First-principles data

* NbVC (P3m1, no. 156): revPBE electronic DOS in a window of about ±0.2 eV centered on the Fermi energy 0.555 states/eV per atom, mean Fermi velocity ⟨vF⟩ 2.346 10⁵ m/s
* CsCl-type NiBe: PET-OMAD-S (machine-learned potential) average volume per atom 8.6 Å^3/atom
* MoAg (Pmma, no. 51): PW91+SOC electronic DOS in a window of about ±0.2 eV centered on the Fermi energy 0.808 states/eV per atom, mean Fermi velocity ⟨vF⟩ 3.844 10⁵ m/s
* AlBP2 (R3m, no. 160), -1% biaxial strain in the (11-20) plane: RPBE theoretical lowest direct bandgap 1.462 eV
* Pd (Fm-3m), at 6 GPa: rSCAN electronic DOS in a window of about ±0.2 eV centered on the Fermi energy 1.953 states/eV per atom, mean Fermi velocity ⟨vF⟩ 3.091 10⁵ m/s
* A15 V3Si, on the lattice of V3Ge: DFT (PBEsol) electronic DOS in a window of about ±0.2 eV centered on the Fermi energy 1.526 states/eV per atom
* ordered Mg0.5Zn0.5O (P-4m2, no. 115), -1.6% biaxial strain in the (100) plane: r2SCAN meta-GGA directionally averaged hole effective mass (harmonic mean) 0.944 mₑ, strain energy 4.335 meV/atom, average in-plane normal stress (+ tensile, − compressive) -3.642 GPa
* KLaS2 (R-3m, no. 166): DFT (PBEsol) unit-cell parameter a 4.242 Å, unit-cell parameter c 21.70 Å, crystal density 3.568 g cm⁻³, average distance from each atom to its closest neighbor 2.966 Å, mean interatomic distance between potassium and its 6 nearest neighbouring atoms 3.228 Å; vs measured: a = 4.264 Å (α-NaFeO2 type, X-ray diffraction)
* ordered AlAs0.5Sb0.5 (P-4m2, no. 115), +2% biaxial strain in the (001) plane: DFT (PBEsol) bulk modulus 57 GPa
* B2 RuGa (Pm-3m): r2SCAN meta-GGA electron-phonon resistivity at 300 K 10.6 μΩ·cm
* SrZn2Sb2 (P-3m1, no. 164): DFT (PBEsol) (remark: doubtful) electronic DOS in a window of about ±0.2 eV centered on the Fermi energy 0.043 states/eV per atom
* Li5Zn2 (R-3m, no. 166): DFT (PBEsol) electronic DOS in a window of about ±0.2 eV centered on the Fermi energy 0.434 states/eV per atom
* galena (PbS) (Fm-3m, no. 225), at 1 GPa: PET-OMAD-S (machine-learned potential) (remark: without LO-TO splitting) top zone-centre optical mode 84 cm^-1; vs measured: PbS (Fm-3m) at ambient pressure: highest zone-centre phonon 65 cm⁻¹ (at 300 K)
* BeZnSe2 (R3m), +1.5% biaxial strain in the (0001) plane: DFT (PBEsol) modulus of rigidity (Hill average) 36.39 GPa, Young's modulus (Voigt–Reuss–Hill average) 92.05 GPa, C11 114.7 GPa, C12 39.02 GPa, C13 36.02 GPa
* CdBeSeTe (P3m1, no. 156): DFT-LDA heat of formation -0.33 eV per atom
* IrPd (P4/mmm, no. 123): revPBE electronic DOS in a window of about ±0.4 eV centered on the Fermi energy 1.396 states/eV per atom, mixing energy relative to Pd and Ir in the Fm-3m structure 198.9 meV/atom
* BePd2 (I4/mmm, no. 139): rSCAN electronic DOS in a window of about ±0.2 eV centered on the Fermi energy 0.292 states/eV per atom, mean Fermi velocity ⟨vF⟩ 8.823 10⁵ m/s
* MAX-phase Ti2CGe, +0.75% uniaxial strain along [0001]: MACE-MPA-0 (machine-learned potential) average volume per atom 13.4 Å^3/atom
* vacancy-ordered double perovskite Cs2SnCl6: DFT (PBEsol) (remark: doubtful) directionally averaged hole effective mass (harmonic mean) 1.676 mₑ
* ordered Sn0.125Si0.875 (R3m, no. 160): GFN1-xTB (tight binding) (remark: doubtful: the gap is so narrow that the bands may be crossed or inverted) theoretical band-gap energy 0.13 eV
* In2AlP3 (I-4m2, no. 119): HSE06 hybrid DFT theoretical lowest direct bandgap 2.185 eV
* TiAl (P-3m1, no. 164), 4 + 4 superlattice: r2SCAN meta-GGA electronic DOS in a window of about ±0.4 eV centered on the Fermi energy 0.802 states/eV per atom
* MoNiAl2 (Fm-3m): DFT-LDA (remark: without LO-TO splitting) top zone-centre optical mode 333 cm^-1
* Co3NiSi8 (Pm-3m): DFT (PBEsol) bulk modulus 190 GPa
* BaAu2 (P6/mmm, no. 191), +1% biaxial strain in the (10-10) plane: optB88-vdW electronic DOS in a window of about ±0.2 eV centered on the Fermi energy 0.323 states/eV per atom, mean Fermi velocity ⟨vF⟩ 6.206 10⁵ m/s, strain energy 0.783 meV/atom, average in-plane normal stress (+ tensile, − compressive) 0.520 GPa
* WRuSi (F-43m, no. 216): DFT (PBEsol) bulk modulus 242 GPa
* zinc-blende ZnSe (F-43m), +0.75% biaxial strain in the (001) plane: mBJ average electron effective mass 0.19 mₑ; vs measured: unstrained ZnSe (zincblende, F-43m): electron mass 0.14 m_e (300 K)
* γ′-TaCo3, +2% uniaxial strain along [001]: EAM (force field) average volume per atom 12.4 Å^3/atom; vs measured: unstrained TaCo3 (Pm-3m): volume 12.36 Å³/atom (diffraction)
* HfTiWC2 (R3m): DFT (PBEsol) heat of formation -0.66 eV per atom
* ZnHg3S4 (P-43m): Stillinger-Weber (force field) mixing energy relative to ZnS and HgS in the F-43m structure 12.43 meV/atom
* ZrTaGe2 (P4/mmm, no. 123): DFT (PBEsol) crystal density 9.346 g cm⁻³, average distance from each atom to its closest neighbor 2.640 Å, unit-cell parameter a 3.748 Å, unit-cell parameter c 5.280 Å, mean bond length between the Ge site and its 6 nearest neighbours 2.647 Å
* MgAuSn (P63mc, no. 186), on the lattice of YAuSn: DFT (PBEsol) phonon-limited in-plane resistivity ρab at 300 K 23.63 μΩ·cm, phonon-limited electrical resistivity ρc at 300 K 20.79 μΩ·cm, λep 0.798, electron mean free path λ (300 K) 5.491 nm